orthorhombic Mo2S3Se (space group Imm2) / optB88-vdW (remark: doubtful: it includes the strain energy of another functional's geometry) / formation enthalpy -0.98 eV/atom
SnSSe (space group P3m1), on the lattice of GeSSe / PBE+D3(BJ) / compression modulus 73 GPa
tetragonal PtHg2 (space group P4/mmm) / DFT (PBEsol) (remark: without LO-TO splitting) / highest optical phonon frequency at Γ 168 cm^-1
tetragonal TlAlF4 (space group I4/mcm) / HSE06 hybrid DFT / calculated smallest direct gap 5.495 eV
Cd4S3Te (space group Amm2), +3% biaxial strain in the (010) plane / DFT (PBE) (remark: doubtful) / energy difference ΔE with respect to the unstrained lattice 11.12 meV/atom
monoclinic Fe2SSe (space group P21/m) / PET-OMat-S (machine-learned potential) / ω_max(Γ) of the simulation cell 437.6 cm^-1
MgZn3O4 (space group Pm) / HSE06@PBE / calculated band-gap energy 3.10 eV; vs lab value: MgZn3O4 (alloy, P63mc): band gap = 3.83 eV (film, optical absorption)
orthorhombic Sn2GeSiO8 (space group Cmmm) / DFT (PBE) / directionally averaged hole effective mass (harmonic mean) 1.442 m_0 / G_Hill 110.1 GPa / Hill Young's modulus EH 280.0 GPa
monoclinic CoAuSb4 (space group C2/m) / WC / density of states N(E) averaged over approximately EF ± 0.2 eV 0.580 states/eV per atom
rock-salt CaS (space group Fm-3m) / r2SCAN meta-GGA / mean atomic volume 23.2 A^3/atom; vs lab value: volume = 23.03 Å³/atom (diffraction)
cubic Na6Se2O8FCl (space group Fm-3m) / DFT (PBEsol) / compression modulus 40 GPa
orthorhombic Tl6SiGeF14 (space group Cmmm), P = 3 GPa / LAK / directionally averaged hole effective mass (harmonic mean) 1.126 m_0
tetragonal RuFe2Pt (space group P4/mmm) / DFT (PBEsol) / magnetic moment per atom 0.00 Bohr magnetons per atom
tetragonal KCoF3 (space group P4/mmm), uniaxial strain ε = -2% along [100] / SevenNet-l3i5 (machine-learned potential) / energy difference ΔE with respect to the unstrained lattice 1.805 meV/atom / uniaxial stress (+ tensile, − compressive) -2.161 GPa
CsCl-type SiRu, P = 3 GPa / DFT (PBE) / mean atomic volume 12.6 A^3/atom
tetragonal Ta4N5 (space group I4/m) / DFT (PBEsol) / density of states N(E) averaged over approximately EF ± 0.2 eV 0.171 states/eV per atom